First-principles data

compound; space group; functional; remark; formation energy [eV per atom]; lab value
monoclinic BaSrRu2Ir2O12; C2, monoclinic; MACE-MPA-0 (machine-learned potential); -; -1.5; -
orthorhombic Ag8Au2Sn2BiSb3; Fmm2, orthorhombic; PET-MAD-S 1.6 (machine-learned potential); -; 0.1; -
trigonal HfNb2C3; P-3m1, trigonal; MACE-MPA-0 (machine-learned potential); -; -0.7; -
tetragonal BaCaZn; P4/nmm, tetragonal; BEEF-vdW; doubtful: it includes the strain energy of another functional's geometry; -0.2; -
rhombohedral Fe6Co; R-3, rhombohedral; r2SCAN meta-GGA; doubtful: it includes the strain energy of another functional's geometry; 0.0; -
tetragonal W3Cr2; P4/mmm, tetragonal; r2SCAN meta-GGA; -; 0.1; -
scheelite-type CaMoO4; I41/a, tetragonal; r2SCAN meta-GGA; -; -2.8; formation enthalpy -1541.4 kJ/mol, or -2.6626 eV/atom (single crystal, 298 K)
monoclinic Tl2ReBr6; C2/m, monoclinic; rVV10; not the ground state; -0.8; -
SiSe2; P21/c; HSE06 hybrid DFT; doubtful: it includes the strain energy of another functional's geometry; -0.5; SiSe2 (Ibam): formation enthalpy -180 kJ/mol, or -0.61 eV/atom (298 K, thermochemical tables)
orthorhombic Sc3Cu; Pnma, orthorhombic; r2SCAN meta-GGA; -; -0.2; -
monoclinic Mn2TiS4; Cm, monoclinic; HSE06 hybrid DFT; doubtful: it includes the strain energy of another functional's geometry; -0.8; -
rhombohedral RhCo3Pt; R3m, rhombohedral; r2SCAN meta-GGA; -; 0.0; -
tetragonal CaYRh2; P4/mmm, tetragonal; HSE06 hybrid DFT; doubtful: it includes the strain energy of another functional's geometry; -0.8; -
Ag2HgSiSe4; Pmn21; PET-MAD-S 1.6 (machine-learned potential); -; -0.3; -
rhombohedral PtCu6; R-3, rhombohedral; r2SCAN meta-GGA; -; -0.1; -
monoclinic CsLiTeBr4Cl2; C2, monoclinic; r2SCAN meta-GGA; -; -1.3; -